Compound  Space group  System  Functional  Remark  Result  experiment
CdI2-type silicon(IV) sulfide  -  Mg at the Si position (MgSi), Mg doping level: 6.25%  r2SCAN-L  -  theoretical largest energy gap near the Fermi level 1.469 eV; theoretical energy gap between occupied and unoccupied states 0.000 eV  -
monoclinic ZnLaF₅  No. 15  neutral O at an interstitial site (Oᵢ), supercell of 28 atoms  HSE06  -  theoretical largest energy gap near the Fermi level 6.117 eV; theoretical energy gap between occupied and unoccupied states 6.117 eV  -
monoclinic AlInSc₄N₆  No. 10  neutral Sc monovacancy (VSc) (site 1 of 2), supercell of 24 atoms  HSE06  -  theoretical largest energy gap near the Fermi level 2.248 eV; theoretical energy gap between occupied and unoccupied states 0.000 eV  -
CaV2O5  Pmmn  Sb substituting for Ca, 1 in 4  r2SCAN50  -  theoretical largest energy gap near the Fermi level 3.188 eV; theoretical energy gap between occupied and unoccupied states 2.603 eV; total magnetic moment per cell 1 μB; highest spin magnetic moment among all atomic sites 1.192 μB  -
orthorhombic Cu₂MgSiS₄  No. 31  -  HSE06  -  theoretical largest energy gap near the Fermi level 3.124 eV; theoretical energy gap between occupied and unoccupied states 3.124 eV  band gap = 3.2 eV (orthorhombic)
cubic trihafnium tetranitride  -  -  HSEsol  -  theoretical largest energy gap near the Fermi level 1.846 eV; theoretical energy gap between occupied and unoccupied states 1.846 eV  band gap = 1.8 eV (cubic Th3P4 type, nearly direct; spectroscopy combined with theory, soft X-ray spectroscopy)
hexagonal TlNaO₂  No. 194  -  HSEsol  -  theoretical largest energy gap near the Fermi level 1.716 eV; theoretical energy gap between occupied and unoccupied states 1.716 eV  -
orthorhombic Cd₃Mg₂Se₂Te₃  No. 44  neutral Cd monovacancy (VCd) (site 1 of 3), supercell of 30 atoms  PBEsol  doubtful: the moment doesn't fit the electron count, so bands are partly filled on this k-mesh  theoretical largest energy gap near the Fermi level 0.944 eV; theoretical energy gap between occupied and unoccupied states 0.000 eV  -
orthorhombic ordered CdS₀.₂₅Te₀.₇₅  No. 25  Bi at the Te position (BiTe) (site 2 of 2), 1 of 12 replaced  r2SCAN+rVV10  -  theoretical largest energy gap near the Fermi level 0.591 eV; theoretical energy gap between occupied and unoccupied states 0.000 eV  -
spinel nickel orthogermanate  -  Se at the Ge position (SeGe), 1 of 8 replaced  HSE06  -  theoretical largest energy gap near the Fermi level 2.746 eV; theoretical energy gap between occupied and unoccupied states 2.746 eV; total magnetic moment per cell 32 μB; highest spin magnetic moment among all atomic sites 1.742 μB  -
Mg3Cd3Se5Te  P3m1  I substituting for Se (site 5 of 5), 1 in 20  HSE06  -  theoretical largest energy gap near the Fermi level 1.167 eV; theoretical energy gap between occupied and unoccupied states 0.000 eV  -
orthorhombic CaTeO₄ (calcium tellurate)  No. 60  Zn at the Ca position (ZnCa), 1 of 8 replaced  HSE06  -  theoretical largest energy gap near the Fermi level 4.222 eV; theoretical energy gap between occupied and unoccupied states 4.222 eV  -
tetragonal OsRbCsO₄  No. 82  Ba at the Rb position (BaRb), 1 of 4 replaced  LDA  -  theoretical largest energy gap near the Fermi level 1.287 eV; theoretical energy gap between occupied and unoccupied states 0.000 eV  -
Rb2PdI2Br4  I4/mmm  Te substituting for Br, 1 in 16  HSE06  -  theoretical largest energy gap near the Fermi level 0.777 eV; theoretical energy gap between occupied and unoccupied states 0.000 eV  -
chalcopyrite silver thioaluminate  No. 122  -  optB86b-vdW  -  theoretical largest energy gap near the Fermi level 1.928 eV; theoretical energy gap between occupied and unoccupied states 1.928 eV  band gap = 3.13 eV (chalcopyrite)
monoclinic Zn₂CdS₃  No. 8  neutral Cd monovacancy (VCd) (site 1 of 2), supercell of 36 atoms  r2SCAN+D3(BJ)  -  theoretical largest energy gap near the Fermi level 2.299 eV; theoretical energy gap between occupied and unoccupied states 0.000 eV  -
monoclinic Zn₃Hg₂CdTe₆  No. 6  -  r2SCAN0  -  theoretical largest energy gap near the Fermi level 1.984 eV; theoretical energy gap between occupied and unoccupied states 1.984 eV  -
Mg2Cd4Hg2AsTe7  P1  middle pair  LDA  -  theoretical largest energy gap near the Fermi level 0.506 eV; theoretical energy gap between occupied and unoccupied states 0.000 eV  -
2H-BaNiO3  P63/mmc  As substituting for Ni, 1 in 6  DD-r2SCANH  doubtful: the run may have ended in a false, metastable or unconverged electronic or spin state  theoretical largest energy gap near the Fermi level 2.095 eV; theoretical energy gap between occupied and unoccupied states 0.000 eV  -
monoclinic ordered In₀.₅Ga₀.₅N  No. 7  As at the N position (AsN) (site 3 of 4), 1 of 16 replaced  HSE06  doubtful: the cell isn't fully relaxed  theoretical largest energy gap near the Fermi level 1.056 eV; theoretical energy gap between occupied and unoccupied states 1.056 eV  In0.5Ga0.5N (alloy, wurtzite, P63mc): band gap = 1.75 eV (film, 295 K, optical absorption)
titanite-type CaGe₂O₅  No. 15  Sn at the Ca position (SnCa), 1 of 4 replaced  LDA  -  theoretical largest energy gap near the Fermi level 1.984 eV; theoretical energy gap between occupied and unoccupied states 1.984 eV  -
Tl2AlF5  Cmcm  Cd substituting for Tl, 1 in 8  RS-DDH  doubtful  theoretical largest energy gap near the Fermi level 3.300 eV  -
Y2C3N6  C2/m  Cl substituting for N (site 3 of 3), 2.78% Cl  PBEsol  -  theoretical largest energy gap near the Fermi level 2.229 eV; theoretical energy gap between occupied and unoccupied states 2.229 eV  -
CsB3H8  Cmcm  -  HSE06  -  theoretical largest energy gap near the Fermi level 7.171 eV; theoretical energy gap between occupied and unoccupied states 7.171 eV  -